Simulation summary

With DFT (PBEsol), we obtain for AlCuZr [P-6m2] a heat of formation of -0.4 eV/atom.

Calculations on Ag3AsO4 [P-43n] ((001) plane strained biaxially by +3%, remaining dimensions unchanged) with M06-SX yield a calculated bandgap energy of 1.5 eV. Experiment gives unstrained Ag3AsO4 (P-43n) a band gap of 1.55 eV (powder, diffuse reflectance).